When HfZrSn2O8 [I-4] is calculated with MACE-MPA-0 (machine-learned potential), the V/N is 11.8 Å³/atom.

When W2HfMoS4Se4 [Pm, monoclinic] is calculated with PBE+D3(BJ), the V/N is 19.2 Å³/atom.

When MoV4Si3 [I4/mcm, tetragonal] is calculated with r²SCAN, the V/N is 13.3 Å³/atom.

We ran SevenNet-l3i5 (machine-learned potential) on Cs2YAgF6 [Fm-3m] and found that its V/N is 20.7 Å³/atom.

When InGaZnO4 [Cm] is calculated with LDA, the V/N is 11.4 Å³/atom.

When chalcopyrite CdGeAs2 is calculated with PET-MAD-S 1.6+D3(BJ) (machine-learned potential), the V/N is 24.9 Å³/atom.

We ran GGA-PBE on TaTe4 [P4/mcc, tetragonal] and found that its V/N is 31.1 Å³/atom. In the lab, TaTe4 (P4cc) shows a volume of 28.89 Å³/atom (diffraction).

When Si [Ia-3, cubic] is calculated with PET-OMAD-S (machine-learned potential), the V/N is 18.0 Å³/atom. Experiment gives it a volume of 18.26 Å³/atom (diffraction).

We ran WC on LiAgF2 [Pmn21, orthorhombic] and found that its V/N is 13.0 Å³/atom.

When Si5GeN8 [I-4] is calculated with MACE-MPA-0 (machine-learned potential), the V/N is 10.1 Å³/atom.

When Hf2ZrTiO8 [P1, triclinic] is calculated with MACE-MPA-0 (machine-learned potential), the V/N is 11.6 Å³/atom.

When InAl3Ga2N6 [Cm] is calculated with PET-MAD-S 1.6 (machine-learned potential), the V/N is 11.5 Å³/atom.

When full-Heusler MnFe2Si is calculated with PET-OMat-S (machine-learned potential), the V/N is 10.9 Å³/atom. Experimentally, it has a volume of 10.92 Å³/atom (diffraction).

When Mg2Ge2C2SeS [Fmm2, orthorhombic] is calculated with GGA-PBEsol, the V/N is 17.4 Å³/atom.

When Ge3N4 [I-43d] is calculated with MACE-MPA-0 (machine-learned potential), the V/N is 11.8 Å³/atom.

We ran LDA on TiSiGe [Fdd2, orthorhombic] and found that its V/N is 14.4 Å³/atom.